Computed values

monoclinic RbAgAu6S4 in Cm by DFT-PBE → ΔH_f -0.1 eV/atom
monoclinic Cu2SnS3 in Cc, +1% biaxial strain in the (001) plane by DFT (LDA) → atomic volume 19 Å3/atom; vs lab value: unstrained Cu2SnS3 (Cc): volume 20.06 Å³/atom (293 K, diffraction)
trigonal WV3S4Te4 in P3m1 by rVV10 → ΔH_f -0.5 eV/atom
Ti4AlN3 in P63/mmc, -2% biaxial strain in the (0001) plane by DFT-PBE → calculated band gap E_g 0.0 eV; vs lab value: unstrained Ti4AlN3 (P63/mmc): band gap 0 eV (a metal, no gap)
rhombohedral HfTaV4 in R-3m by PET-MAD-S 1.6 (machine-learned potential) → lowest zone-center optical phonon frequency (negative if imaginary) 76.44 1/cm
monoclinic SnNiF4 in C2/c by DFT-r2SCAN → maximum atom-resolved spin moment 1.760 Bohr magnetons
Mg2Hg3Te5 in Imm2 by DFT-PBEsol → d_max from Te to its first coordination shell 2.827 angstrom
FeGaO2Cl2, two-dimensional crystal by DFT (LDA) (remark: doubtful) → ionization energy 6.8 eV
rhombohedral PtNi3Al4 in R3, +1% uniaxial strain along [0001], other dimensions held by DFT-PBEsol → average nearest-neighbor distance 2.428 angstrom, minimum first-shell distance around Ni 2.417 angstrom, d_max from Ni to its first coordination shell 2.916 angstrom
cubic LaGa3 in Pm-3m by DFT-PBEsol → lowest zone-center optical phonon frequency (negative if imaginary) 56.99 1/cm
ordered In0.5Ga0.5Se, two-dimensional crystal by DFT (LDA) → cell length a 3.819 angstrom, average nearest-neighbor distance 2.527 angstrom, z_max − z_min of the atomic positions 5.043 angstrom
PbGe2C in P3m1, at 1 GPa by rev-vdW-DF2 → volumetric change -1.450 %
orthorhombic ScBN2 in Pmmn by DFT (LDA) → electronic DOS in a window of about ±0.2 eV centered on the Fermi energy 0.164 states/eV per atom
Al7N2P3As2 in Imm2 by DFT-PBEsol → cell length a 3.714 angstrom, cell parameter along the b axis 3.717 angstrom, length of lattice vector c 35.50 angstrom, density 3.115 g/cm^3, average nearest-neighbor distance 2.210 angstrom, minimum first-shell distance around N 2.018 angstrom
orthorhombic TaNbO5 in Pmm2, -3% uniaxial strain along [001] by PET-OMAD-S (machine-learned potential) (remark: doubtful) → strain energy per atom 15.25 meV per atom, σ (uniaxial, tension positive) -13.03 GPa
Pb4SiGe5 in Imm2 by PET-OMAD-S (machine-learned potential) → lowest zone-center optical phonon frequency (negative if imaginary) 12.49 1/cm